Computed values

Crystal & Space group & Functional & Bulk modulus [GPa] & observed \\
\hline
Sc2Al & No. 194 & r2SCAN & 74 & - \\
Sr2Mg12Pd7 & P-6 & r2SCAN+rVV10 & 63 & - \\
AgZn2BO4 & No. 121 & r2SCAN+rVV10 & 169 & - \\
Ti7TaN8 & No. 225 & r2SCAN & 303 & - \\
CsSb2F7 & No. 15 & r2SCAN+rVV10 & 23 & - \\
AgGa5O8 & No. 216 & r2SCAN & 180 & - \\
Cu4HfTe4 & No. 121 & r2SCAN & 55 & - \\
K3SbS4 & No. 36 & r2SCAN+rVV10 & 19 & - \\
Na3Mg2SbS6 & No. 12 & r2SCAN+rVV10 & 52 & - \\
Rb3PbF6 & No. 14 & r2SCAN & 30 & - \\
Pd4AuB & C2/c & r2SCAN & 171 & - \\
CdZr(AsO4)2 & No. 12 & r2SCAN & 62 & - \\
Hg4SiS6 & No. 9 & r2SCAN+rVV10 & 44 & - \\
ZrNbW & No. 74 & r2SCAN & 181 & - \\
NaCd3O4 & No. 65 & r2SCAN & 118 & - \\
CrAl3 & No. 139 & r2SCAN & 101 & - \\
alpha-NiS & P63/mmc & r2SCAN & 113 & bulk modulus 156 GPa (NiAs type, diamond-anvil powder XRD) \\
La7Os4C9 & C2/m & r2SCAN & 108 & - \\
Li3Cu7P4 & R3m & r2SCAN & 97 & - \\
SrCu3O4 & No. 65 & r2SCAN & 98 & - \\
Mg16Co15PbGe16 & No. 121 & r2SCAN & 84 & - \\
Mn6GaGe & No. 187 & r2SCAN & 69 & - \\
TaGa & Cmcm & r2SCAN+rVV10 & 189 & - \\
PdAg2Sn4 & No. 12 & r2SCAN+rVV10 & 74 & - \\
La5Pt2O12 & No. 12 & r2SCAN & 137 & - \\
wurtzite CdS & - & r2SCAN & 60 & bulk modulus 62 GPa \\
La2Pt4In3 & Cmce & r2SCAN & 115 & - \\
NaBi5Nb4O18 & No. 8 & r2SCAN & 68 & - \\
La2Ni2Zn & Immm & PBEsol & 80 & - \\
Ca3PtAs2 & Pnma & r2SCAN+rVV10 & 57 & - \\
Ti2VC3 & No. 62 & r2SCAN & 282 & - \\
BaLa17Sc6O36 & No. 1 & r2SCAN & 125 & - \\